Computed values

With LDA, we obtain for CaCl2 [R-3m] (remark: doubtful: it includes the strain energy of another functional's geometry) an energy of formation of -2.6 eV per atom. Experiment gives CaCl2 (Pnnm) a formation enthalpy of -795.7 kJ/mol (298 K, experimental value from the JANAF tables).